Calculated properties

1. MgZn2Se3 (Imm2, #44): SevenNet-l3i5 (machine-learned potential) atomic volume 24.8 Å³ per atom
2. SrTiO3 (P4mm, #99): DFT-PBEsol atomic volume 11.8 Å³ per atom [measured: SrTiO3 (Pm-3m): volume = 11.85 Å³/atom (diffraction)]
3. monoclinic ZrO2 (P21/c): DFT-PBEsol atomic volume 11.6 Å³ per atom [measured: volume = 11.74 Å³/atom (diffraction)]
4. CoNi4Si10 (I4/m), +1% biaxial strain in the (001) plane: DFT-r2SCAN atomic volume 12.9 Å³ per atom
5. ScSbSe2Te (R3m, #160): DFT (LDA) atomic volume 25.7 Å³ per atom
6. rock-salt NaCl (Fm-3m): RPBE atomic volume 24.9 Å³ per atom [measured: volume = 22.19 Å³/atom (diffraction)]
7. WMoAl10 (P312, #149): DFT-r2SCAN atomic volume 15.1 Å³ per atom
8. InN: GFN1-xTB (tight binding) atomic volume 17.4 Å³ per atom [measured: volume = 15.39 Å³/atom (diffraction)]
9. TaNbAsP (Imm2, #44), at 5 GPa: DFT (LDA) atomic volume 15.8 Å³ per atom
10. MnCoOS (Cm, #8): MACE-MPA-0 (machine-learned potential) (remark: doubtful: it relaxed to a cell whose proportions differ from the given one's by over 8%) atomic volume 15.3 Å³ per atom
11. B2 AuZn (Pm-3m): PET-OMAD-S (machine-learned potential) atomic volume 15.3 Å³ per atom [measured: volume = 15.58 Å³/atom (diffraction)]
12. Sr2RuFeO6 (P4/mmm, #123), +1.5% uniaxial strain along [110]: revPBE+U (remark: doubtful: the cell isn't fully relaxed) atomic volume 12.7 Å³ per atom
13. KLaTi2O6 (P4/mmm, #123), +2% biaxial strain in the (001) plane: PET-OMAD-S (machine-learned potential) atomic volume 12.2 Å³ per atom
14. SrSnSe2 (P4/mmm, #123): DFT-PBE atomic volume 29.7 Å³ per atom
15. CaCuSnO4 (I4mm, #107), at 1.5 GPa: MACE-MPA-0 (machine-learned potential) atomic volume 12.0 Å³ per atom
16. Mo2SSe3 (Pmn21, #31), -1.6% biaxial strain in the (001) plane: rev-vdW-DF2 atomic volume 19.4 Å³ per atom
17. TiSi2O6 (C222), +1% uniaxial strain along [100]: PET-OMat-S+D3(BJ) (machine-learned potential) atomic volume 15.9 Å³ per atom
18. Co2Ni3Si10 (C2/m, #12), +2% biaxial strain in the (001) plane: DFT-PBE atomic volume 13.3 Å³ per atom
19. Cd2SeTe (P3m1, #156): DFT (LDA) atomic volume 30.3 Å³ per atom
20. Sn5Se2Te3 (R-3m, #166): DFT-PBEsol atomic volume 29.1 Å³ per atom
21. AlB5P6 (Amm2, #38), at 2 GPa: GFN1-xTB (tight binding) atomic volume 16.2 Å³ per atom
22. Ga2AlBP4 (Pm): DFT-PBEsol atomic volume 17.8 Å³ per atom
23. RuAg (Cmmm, #65), at 3 GPa: MACE-MPA-0 (machine-learned potential) atomic volume 15.6 Å³ per atom
24. Tl3AsSe2S (Cm), +0.75% biaxial strain in the (001) plane: PET-OMat-S (machine-learned potential) atomic volume 31.1 Å³ per atom